trigonal Ti₃Mo₃C₂P₄ (#164)
functional: PBEsol
E_form: -0.69 eV/atom

monoclinic Sn₂GeSi₃N₈ (#6), +3.6% (001) biaxial strain
functional: PBEsol
volume: 13.0 Å^3/atom

tetragonal ordered PbSe₀.₂Te₀.₈ (#139)
functional: PBE
calculated Eg: 0.59 eV

rhombohedral Ti₂AlGaO₆ (#146)
functional: PBEsol
volume: 9.8 Å^3/atom

rhombohedral ordered Mg₀.₅Zn₀.₅O (#166)
functional: PBE
K0: 157 GPa

WSeTe, 2D form
functional: revPBE
calculated min. direct gap: 1.268 eV

orthorhombic CdZn₆O₇ (#44), ε_biax = +2.4% in the (010) plane, all other strains zero
functional: PBEsol
mean distance to the closest neighbouring atom: 2.015 angstrom
smallest first-neighbour distance of oxygen: 1.990 angstrom
d_max from O to its first coordination shell: 2.210 angstrom

IrAu (Pm-3m)
functional: PBEsol
volume: 15.7 Å^3/atom

wurtzite InP (P63mc)
functional: PBEsol
volume: 25.4 Å^3/atom
observed: InP (F-43m): volume 25.41 Å³/atom (diffraction)

calcite-type GaBO₃
functional: PBEsol
remark: doubtful
harmonic average of the effective mass of holes over crystal directions: 1.381 m0

B2 RuAl (Pm-3m)
functional: PBEsol
K0: 221 GPa
observed: bulk modulus 208 GPa

monoclinic Sc₃Ga₂AlN₆ (#8)
functional: PBE
conduction-band effective mass: 0.32 m0

AgAuCu2In8 (P422)
functional: PET-OMat-S (machine-learned potential)
E_form: -0.04 eV/atom

monoclinic Au₂CuSn₃ (#8)
functional: PBEsol
volume: 21.1 Å^3/atom

cubic Ba₂ZnTeO₆ (#225)
functional: PBE
calculated min. direct gap: 0.774 eV

tetragonal BaPbZr₂O₆ (#123), -0.5% (001) biaxial strain
functional: PBE
conduction-band effective mass: 0.91 m0

monoclinic PbTe₃S (#8)
functional: rev-vdW-DF2
mean distance between the Pb site and its first-shell neighbors: 3.254 angstrom

NaLiTa2O6 (R32), +3% uniaxial strain along [1-100]
functional: PBE
remark: doubtful
conduction-band effective mass: 0.55 m0

monoclinic MgV₂O₆ (#12), at p = 8 GPa
functional: LDA
harmonic average of the effective mass of holes over crystal directions: 1.786 m0

trigonal Nb₂S₂SeTe (#156), ordering with P3m1 symmetry, 23% of pairs unlike
functional: PBEsol
remark: doubtful
DOS within ~0.4 eV of EF: 0.787 states/eV per atom

cubic perovskite SrCoO₃ (#221), -0.8% (001) biaxial strain
functional: HSE06
calculated Eg: 0.00 eV

Cu3PS2Se2 (C2), +6.75% shear strain between [100] and [010]
functional: PBEsol
energy relative to the unstrained structure: 11.94 meV/atom
shear stress: 3.061 GPa

CrAlBr₆, 2D form, in the CrFeBr₆ lattice
functional: LDA
calculated Eg: 1.62 eV

cubic Cs₂LiInCl₆ (#225), at p = 1.5 GPa
functional: PET-MAD-S 1.6+D3(BJ) (machine-learned potential)
volume: 25.5 Å^3/atom
observed: Cs2LiInCl6 (R-3m) at ambient pressure: volume 28.02 Å³/atom (diffraction)

ThSi (P63/mmc), -1.5% uniaxial strain along [0001]
functional: LDA
volume: 31.8 Å^3/atom
observed: unstrained ThSi (Pnma): volume 24.08 Å³/atom (diffraction)

orthorhombic NiAs (#36)
functional: PBE
DOS within ~0.4 eV of EF: 0.585 states/eV per atom
energy per atom referenced to the P63/mmc structure: -2.50 meV/atom

monoclinic V₆O₁₃ (#12)
functional: PBE
a-axis lattice constant: 11.94 angstrom
b lattice parameter: 3.680 angstrom
c-axis length: 10.25 angstrom
crystal density: 3.856 g/cm^3
mean distance to the closest neighbouring atom: 1.763 angstrom
β (conventional cell): 100.7 °
observed: a = 11.922, b = 3.68, c = 10.138 Å (on the paper's own axes), density 3.9 g/cm³ (monoclinic)

tetragonal CsHg₄As₃ (#123), in the CsCd₄As₃ lattice
functional: PET-MAD-S 1.6 (machine-learned potential)
remark: without LO-TO splitting
highest phonon wavenumber at q = 0 (without LO–TO splitting): 149 cm^-1

rhombohedral AgGaOTe (#160), at p = 2 GPa
functional: PBEsol
DOS within ~0.2 eV of EF: 0.302 states/eV per atom

monoclinic GeSi₂O₆ (#5), uniaxially strained by -2.4% along [001]
functional: PBE
remark: doubtful
smallest first-neighbour distance of germanium: 1.751 angstrom
d_max from Ge to its first coordination shell: 1.753 angstrom

cubic Mn₇Co (#229)
functional: PBE
remark: doubtful
net spin moment: 1.20 μB/atom

tetragonal LuYGa₂O₆ (#123)
functional: SevenNet-0 (machine-learned potential)
frequency of the lowest Γ-point optical mode (negative values denote imaginary frequencies): -322.0 cm^-1